According to DFT (PBEsol), ordered Sn1.5Ge1.5N4 [Imm2] has a minimum optical phonon frequency ω_min at the Γ point (imaginary modes negative) of 106.2 cm-1.
At the DFT (PBEsol) level, Al1 Co8 Mo2 Ti1 [P3m1] shows a ΔH_f of -0.14 eV per atom.
According to r2SCAN meta-GGA, Cu1 Mg1 O2 [P4mm] has a DOS within ~0.2 eV of E_F of 0.175 states/eV per atom and a mean magnitude of the group velocity on the Fermi surface of 6.543 10⁵ m/s.
According to DFT (PBE), Al1 Ga5 N6 [Cm] has a V/N of 11.7 Å³ per atom.
According to EAM (force field), Al1 W7 [P2/m] has a K_0 of 247 GPa.
At the DFT (PBEsol) level, HfTi2NiSi4 [Pm] (-1.5% uniaxial strain along [001]) shows a longest Si bond length in the first coordination shell of 2.783 Å and a ⟨ε_⊥⟩ of 0.552 %.
According to PBEsol+D3(BJ), Au3 Cl6 Li2 [C2/m] (at p = 3 GPa) (remark: doubtful) has a DOS within ~0.4 eV of E_F of 0.350 states/eV per atom.
At the EAM (force field) level, Co1 Cu2 Pt1 [Cmmm] shows a K_0 of 172 GPa.
At the DFT (PBE) level, ordered Zr0.25Ti0.75Si2 [C222] shows a V/N of 14.8 Å³ per atom.
At the optB88-vdW level, Al1 Au3 La1 Si1 [P2/m] (uniaxially strained by -1.5% along [100]) shows a DOS within ~0.2 eV of E_F of 0.389 states/eV per atom, an elastic strain energy of 1.511 meV per atom and a uniaxial stress (tension positive) of -1.707 GPa.
According to MEAM (force field), hcp nickel (uniaxially strained by -0.8% along [1-100]) has a V/N of 10.9 Å³ per atom. Experimentally, unstrained Ni (Fm-3m) has a volume of 10.94 Å³/atom (diffraction).
According to DFT (PBEsol), Ge4 O16 Si2 Sn1 Zr1 [Cm] (uniaxially strained by -2.4% along [001]) has a V/N of 9.7 Å³ per atom.
According to r2SCAN meta-GGA, Cd1 F7 Li1 Ni2 [Imma] has a largest local spin magnetic moment μ_spin of 1.750 Bohr magnetons.
At the r2SCAN meta-GGA level, ordered Sc0.375In0.25Al0.375N [Cm] shows a V/N of 10.7 Å³ per atom.
At the PBEsol+D3 level, ordered AlSe0.75S0.25 [P3m1] (using the Ga4Se3S cell parameters) shows an orientationally averaged effective hole mass (harmonic average) of 0.427 m_0.
According to DFT (PBEsol), C2 Si1 Zr1 [P3m1] (using the TaSiC2 cell parameters) has a theoretical E_g (direct) of 0.560 eV.